Computed values

formula  space group  case  lab value  theory  remark  result
PbCl2  P63mc  -  PbCl2 (Pnma): volume 25.91 Å³/atom (diffraction)  rev-vdW-DF2  -  V/N 30.3 Å³/atom
tetragonal Sr2InTaO6 (strontium indium tantalum oxide)  I4/m, No. 87  -  Sr2InTaO6 (P21/c): band gap 3.84 eV (powder, diffuse reflectance)  GGA-PBEsol  -  calculated Eg^dir 4.172 eV
rhombohedral Ga4AlP5 (gallium aluminum phosphide)  R3m, No. 160  -  -  optB88-vdW  -  calculated Eg^dir 1.479 eV
cubic perovskite caesium cadmium fluoride  Pm-3m, No. 221  +2% biaxial strain in the (001) plane  -  HSE06@PBE  -  calculated Eg^dir 6.529 eV
orthorhombic MnFePd2 intermetallic  Pmmm, No. 47  -  -  PW91  not the ground state  net spin moment 1.94 Bohr magnetons per atom
tetragonal manganese nickel nitride  P-4m2, No. 115  +2.4% biaxial strain in the (001) plane  -  rSCAN  -  net spin moment 0.00 Bohr magnetons per atom
hexagonal MoSSe  P63mc, No. 186  +0.8% biaxial strain in the (0001) plane  -  GFN1-xTB (tight binding)  doubtful: it relaxed to a cell whose proportions differ from the given one's by over 8%  energy relative to the unstrained structure 1.284 meV atom⁻¹; mean in-plane stress σ∥ (positive = tensile) 1.327 GPa
monoclinic Ge3Si3C  Cm, No. 8  +2% uniaxial strain along [001], other dimensions held  -  LDA  -  average DOS within approximately ±0.4 eV of the Fermi level 0.075 states/eV per atom
SnHgBi4Te8 (tin mercury bismuth telluride)  -  ultrathin sheet  -  r²SCAN  -  conduction-band effective mass 0.11 m₀
monoclinic Ta4Co6RhCu intermetallic  Cm, No. 8  at 1.5 GPa  -  r²SCAN  -  average DOS within approximately ±0.4 eV of the Fermi level 1.068 states/eV per atom; spin polarization near EF -9.21 %; maximum local spin moment 1.630 μB
orthorhombic Sc2HfNbAg4 intermetallic  Pmm2, No. 25  -  -  LDA  -  V/N 17.6 Å³/atom
trigonal Cu4SSeTe2  P3m1, No. 156  -  -  MACE-MPA-0 (machine-learned potential)  -  heat of formation -0.10 eV/atom